| crystal | space group | case | experiment | functional | calculated smallest direct gap [eV] |
|---|---|---|---|---|---|
| w-BN | - | +1.5% biaxial strain in the (10-10) plane | BN (hexagonal (layered), P63/mmc): smallest direct gap = 6.42 eV (film, 300 K, photocurrent excitation spectroscopy) | GW (G0W0 from PBE) | 10.03 |
| Sc3In2N5 | R-3m | - | - | DFT (PBE) | 1.231 |